Calculated properties

[r²SCAN] hexagonal Al2CdHfO6 (space group P-6m2): atomic volume = 12.3 Å^3/atom
[HSE06] Ta2TiNb12 (space group I4/m), -0.75% uniaxial strain along [001]: atomic volume = 17.8 Å^3/atom
[HSE06] monoclinic Cl2OV (space group C2/m), lattice parameters set to NbOCl2 values: net magnetization = 0.25 Bohr magnetons per atom
[GGA-PBEsol] Ag3AsO4 (space group R3c), -1% uniaxial strain along [11-20] (remark: doubtful: the gap is so narrow that the bands may be crossed or inverted): theoretical band gap = 0.07 eV [experiment: Ag3AsO4 (P-43n): optical gap 1.55 eV (from a Tauc plot for direct transitions, at an unstated temperature, by diffuse reflectance, on a powder)]
[SG4] trigonal Cd3Hg3Se5Te (space group P3m1): E_form = -0.33 eV/atom
[HSE06] triclinic Al3GeSc2Si (space group P-1): theoretical band gap = 0.00 eV
[rev-vdW-DF2] Pd3Si (space group Pm-3m), on the lattice of Ni3Si: incompressibility = 717 GPa
[MACE-MPA-0 (machine-learned potential)] tetragonal MoV8 (space group I4/mmm): incompressibility = 190 GPa
[PET-MAD-S 1.6 (machine-learned potential)] rhombohedral GaIn4P4Sb (space group R3m): isotropic shear modulus μ (Hill approximation) = 28.85 GPa, E_VRH = 74.74 GPa, single-crystal elastic constant C11 = 101.4 GPa, single-crystal elastic constant C12 = 40.69 GPa, single-crystal elastic constant C13 = 35.77 GPa, single-crystal elastic constant C33 = 121.7 GPa
[HSE06] AgMgPS2O2 (space group C2): atomic volume = 19.1 Å^3/atom
[PET-OMAD-S (machine-learned potential)] B19 VPt (space group Pmma): atomic volume = 13.8 Å^3/atom [experiment: VPt (P4/mmm): volume 14.08 Å³/atom (diffraction)]
[GGA-PBEsol] monoclinic Hf3N5Zr2 (space group C2/m): atomic volume = 11.5 Å^3/atom
[TM] Pd2Si (space group P-62m), -2% biaxial strain in the (11-20) plane: mean density of states in a window of roughly ±0.2 eV centred on E_F = 0.205 states/eV per atom
[LDA] cubic GeNSc3 (space group Pm-3m): mean density of states in a window of roughly ±0.2 eV centred on E_F = 0.544 states/eV per atom
[LDA] trigonal FIrSe (space group P3m1) (remark: doubtful: it relaxed to a cell whose proportions differ from the given one's by over 8%): minimum optical phonon frequency ω_min at the Γ point (imaginary modes negative) = 212.8 1/cm
[HLE16] wolframite-type NiO4W, ↑↑ spin arrangement: largest local spin magnetic moment μ_spin = 1.503 Bohr magnetons [experiment: NiO4W (P2/c): ordered moment 2.25 μB (for Ni, by neutron diffraction, on a single crystal)]
[r²SCAN] LaLuO3 (space group R-3c): E_form = -3.79 eV/atom
[GGA-PBEsol] cubic Fe3Mn (space group Fm-3m): a = 5.558 Å, calculated density = 8.605 g/cm3, average nearest-neighbor distance ⟨d_NN⟩ = 2.407 Å
[PET-OMat-S+D3(BJ) (machine-learned potential)] orthorhombic H11Na2O8P (space group Pmn21), uniaxial [100] strain of +1.5%: energy relative to the unstrained structure = 0.331 meV atom⁻¹, σ (uniaxial, tension positive) = 0.729 GPa
[GGA-PBEsol] orthorhombic FeNi5 (space group Cmmm): atomic volume = 10.5 Å^3/atom
[rev-vdW-DF2] MoS3 (space group Pnma): calculated density = 3.341 g/cm3, average nearest-neighbor distance ⟨d_NN⟩ = 2.198 Å, a = 14.37 Å, unit-cell parameter b = 4.441 Å, lattice parameter c = 5.987 Å, mean first-shell distance at the S site = 2.272 Å
[PBEsol+DMFT] orthorhombic CoCuSe4Sn (space group Imma), lattice parameters set to CuCoSnS4 values: largest paramagnetic-state d-shell local moment at long times = 0.095 Bohr magnetons, max. d-shell μ_inst = 1.293 Bohr magnetons, quasiparticle mass renormalization = 1.125
[HSE06+D3] orthorhombic O (space group Cmme): theoretical band gap = 2.06 eV
[GGA-PBEsol] trigonal Ga3O14Si2TaZn3 (space group P321): E_form = -2.12 eV/atom